HSE06 with spin-orbit coupling where it matters, over all directions run on GaAl₂Si₄As₃ (R3m) finished: me* = 0.36 m0
HSE06 with spin-orbit coupling where it matters, over all directions run on InGeSe (R3̄m), carriers: both finished: me* = 0.08 m0
r2SCAN+U, without spin-orbit coupling, over all directions run on monoclinic La₂CoMnO₆ finished: me* = 1.39 m0
HSE06 with spin-orbit coupling where it matters, over all directions run on MoSeS (P3̄m1) finished: me* = 0.65 m0
r2SCAN, without spin-orbit coupling run on Dy2Sn2O7 (Fd-3m) finished: me* = 0.36 m0
r2SCAN, without spin-orbit coupling, over all directions run on NH₄LiSeO₄ (Pna2₁) finished: me* = 0.66 m0
HSE06 with spin-orbit coupling where it matters, over all directions run on In₂Se₃ (Cmc2₁), carriers: electrons finished: me* = 0.28 m0 [lab value: In2Se3 (phase not stated): electron mass = 0.24 m_e]
HSE06 with spin-orbit coupling where it matters, over all directions run on Pb₁₂Bi₂Se₁₅ (R3̄m) finished: me* = 0.50 m0
HSE06 with spin-orbit coupling where it matters run on Bi₂S₃ (R3̄m) finished: me* = 0.24 m0 [lab value: Bi2S3 (Pnma): electron mass = 0.76 m_e (polycrystal, 3.4e+19 carriers per cm³, 295 K)]
HSE06 with spin-orbit coupling where it matters, over all directions run on KLiNb₂Se₄ (P3̄m1) finished: me* = 0.79 m0
r2SCAN+rVV10, without spin-orbit coupling, over all directions run on SrPdO₃ (Pnma) finished: me* = 1.89 m0
HSE06 with spin-orbit coupling where it matters, over all directions run on Mg₄Se₃S (R3̄m) finished: me* = 0.31 m0